DFT results

| crystal | space group | system | theory | remark | result | observed |
|---|---|---|---|---|---|---|
| IrNi3Ge2Si2 | Pm | - | MACE-MPA-0 (machine-learned potential) | - | lowest optical phonon frequency at Γ (imaginary shown as negative) 93.25 cm^-1 | - |
| NaScO2 | I4_1/amd | - | GGA-PBEsol | - | total (electronic + ionic) dielectric constant 41 | - |
| NiAs-type MoN | P6_3/mmc | - | PET-MAD-S 1.6 (machine-learned potential) | - | V/N 10 A^3/atom | MoN (P63mc): volume = 10.01 Å³/atom (diffraction) |
| AuSbO2 | R-3m | at 2.5 GPa | GGA-PBEsol | - | lattice constant a 3.554 Å; unit-cell edge length c 18.23 Å; theoretical density 8.759 g cm⁻³; ⟨dNN⟩ 2.075 Å; minimum first-shell coordination distance d_min of O 2.000 Å; maximum distance from O to its first-shell neighbors 2.000 Å | - |
| Co4HfAl3 | Im-3m | - | LDA | doubtful | V/N 12 A^3/atom | - |
| Nb5P6 | P6_3/mcm | - | optB88-vdW | - | electronic DOS in a window of about ±0.4 eV centered on the Fermi energy 0.493 states/eV per atom | - |
| ordered ScGa0.5Al0.5O3 | P-6m2 | at 8 GPa | GLLB-SC | - | electron effective mass m* 0.66 m0 | - |
| Sn2GeTe3 | P-3m1 | +0.8% biaxial strain in the (10-10) plane | PET-OMat-S (machine-learned potential) | - | V/N 31 A^3/atom | - |
| AgCo | R-3m | on the lattice of RhCo | GGA-PBE | - | ⟨dNN⟩ 2.610 Å; avg. NN distance at the Ag site (12 neighbors) 2.626 Å | - |
| ordered Hf0.4Zr0.6O2 | R-3m | +3% biaxial strain in the (11-20) plane | GGA-PBE | - | V/N 11 A^3/atom | - |
| KCr3O8 | C2/m | +2% uniaxial strain along [001] | rSCAN | - | maximum local spin moment 1.784 Bohr magnetons | - |
| Ag5PS4Cl2 | Amm2 | - | r²SCAN | doubtful: it includes the strain energy of another functional's geometry | enthalpy of formation -0.4 eV atom⁻¹ | - |
| LaTaO4 | P-4m2 | at 4.5 GPa | PET-OMat-S (machine-learned potential) | - | V/N 12 A^3/atom | LaTaO4 (Cmc21) at ambient pressure: volume = 13.63 Å³/atom (diffraction) |
| Ta3VSe10 | Amm2 | at 1 GPa | revPBE | - | theoretical E_gap 0.2 eV | - |
| Y4Sb2Se3 | P-43m | - | r2SCANh | - | theoretical minimum direct band gap 0.586 eV | - |
| LaIn3Si2 | P6/mmm | - | PET-OMAD-S (machine-learned potential) | - | V/N 24 A^3/atom | - |